Simulation summary

Hf2NbTiO8 (I-42m, no. 121); WC; mean atomic volume: 10.6 Å³ per atom
ScLaO3 (R3c, no. 161); vdW-DF-C09 (remark: doubtful); mean atomic volume: 13.1 Å³ per atom [observed: ScLaO3 (Pnma): volume 13.31 Å³/atom (diffraction)]
MnFe2Ni9 (Cmmm, no. 65); MEAM (force field); mean atomic volume: 11.3 Å³ per atom
IrCu2Sn (R3m, no. 160), at 2.5 GPa; PET-OMat-S (machine-learned potential); mean atomic volume: 14.6 Å³ per atom
In2AlP2As (P3m1, no. 156); PET-MAD-S 1.6 (machine-learned potential); mean atomic volume: 24.8 Å³ per atom
BiInGa2O6 (R-3, no. 148), R-3 order with 0% unlike pairs; PBE+D3 (remark: doubtful: it relaxed to a cell whose proportions differ from the given one's by over 8%); mean atomic volume: 12.8 Å³ per atom
trirutile NiTa2O6, spins ferromagnetic; LDA; mean atomic volume: 10.9 Å³ per atom [observed: NiTa2O6 (P42/mnm): volume 11.33 Å³/atom (diffraction)]
spinel Sn3N4 (Fd-3m, no. 227); SevenNet-l3i5 (machine-learned potential); mean atomic volume: 13.7 Å³ per atom
PrNi2Si2 (I4/mmm); RPBE+U (remark: doubtful: the cell isn't fully relaxed); mean atomic volume: 15.6 Å³ per atom [observed: volume 15.77 Å³/atom (diffraction)]
YAlInN3 (P3m1); PBEsol; mean atomic volume: 11.7 Å³ per atom
Ta2CN (P-6m2, no. 187), +2.4% uniaxial strain along [0001]; BLYP; mean atomic volume: 11.8 Å³ per atom
NaCl (P63/mmc, no. 194); PBE+D3(BJ); mean atomic volume: 27.2 Å³ per atom [observed: NaCl (Fm-3m): volume 21.99 Å³/atom (293 K, diffraction)]
anti-K2NiF4-type Ba4Sb2O, -1.5% uniaxial strain along [110]; PBE; mean atomic volume: 36.5 Å³ per atom [observed: unstrained Ba4Sb2O (I4/mmm): volume 33.55 Å³/atom (diffraction)]
Ba2ZrTiO6 (P4/mmm), +3% biaxial strain in the (001) plane; PBEsol; mean atomic volume: 14.3 Å³ per atom
K2PtC2 (P-3m1, no. 164); PET-OMat-S (machine-learned potential); mean atomic volume: 24.6 Å³ per atom
YInN2 (C2/m), -1% uniaxial strain along [100]; PBEsol; mean atomic volume: 13.4 Å³ per atom